Task: estimate the PBEsol result for SrPbCl4 in P4/mmm (on the lattice of BaPbCl4) (remark: without LO-TO splitting).
Answer: highest zone-center phonon frequency 188 cm-1

Q: What does rVV10 give for HfCu3 in Pm-3m (in the unit cell of VCu3)?
A: The lowest optical phonon at the zone centre (negative if imaginary) is 101.7 cm⁻¹.

Task: estimate the N12 result for cubic tin dioxide in Pa-3 (+0.5% uniaxial deformation along [111]).
Answer: volume 11.0 Å³/atom
Measurements on unstrained SnO2 (P42/mnm) find a volume of 11.91 Å³/atom (diffraction).

Task: estimate the LDA result for TiPtNi2 in P4/mmm.
Answer: calculated band gap 0.00 eV

Q: What does v2-sregTM give for Ba2RuZnO6 in Fm-3m (+1% uniaxial strain along [111]) (remark: not the ground state)?
A: The density of states within about 0.2 eV of the Fermi level is 0.503 states/eV per atom, the spin polarisation near the Fermi level is 99.73 % and the largest spin moment on one atom is 1.287 μB.

Q: What does PBEsol give for Rb2AsCl5 in I4mm?
A: The lowest optical phonon at the zone centre (negative if imaginary) is 35.82 cm⁻¹, the mean electronic relative permittivity is 3.034, the long-wavelength refractive index (mean over directions) is 1.742 and the birefringence (extraordinary less ordinary index) is -0.163.

Q: What does HSE06 give for TiSi2O6 in P-31m?
A: The volume is 8.5 Å³/atom.

Task: estimate the LAK result for Sr8RuIr3 in Pm-3m (+2% uniaxial deformation along [111]).
Answer: density of states within about 0.4 eV of the Fermi level 0.766 states/eV per atom, energy relative to the unstrained cell 0.718 meV/atom and uniaxial stress, positive in tension 0.394 GPa

Q: What does PBEsol give for Ga7PSb6 in I-4m2?
A: The shear modulus (Hill average) is 31.91 GPa, the Young's modulus (Hill average) is 80.07 GPa, the elastic constant C11 is 100.9 GPa, the elastic constant C12 is 23.84 GPa, the elastic constant C13 is 39.08 GPa and the elastic constant C33 is 83.87 GPa.

Q: What does WC give for half-Heusler VCoSb (2.5 GPa)?
A: The net magnetic moment is 0.33 μB/atom.
When VCoSb (C1b, F-43m) at ambient pressure is measured, the saturation moment per atom is 0.06 μB (annealed at 850 C, weak itinerant ferromagnet, static magnetization).

Task: estimate the PBEsol result for Ti2Pt2GeSi in P-4m2.
Answer: hole mass (harmonic mean over directions) 0.699 m_e, shear modulus (Hill average) 69.30 GPa, Young's modulus (Hill average) 183.6 GPa, elastic constant C11 281.1 GPa and elastic constant C12 99.05 GPa

Q: What does SevenNet-l3i5 (machine-learned potential) give for CuAl2-type Ta2Ni (under biaxial strain of -2% in the (100) plane)?
A: The volume is 15.5 Å³/atom.
Experimentally, unstrained Ta2Ni (I4/mcm) has a volume of 15.69 Å³/atom (diffraction).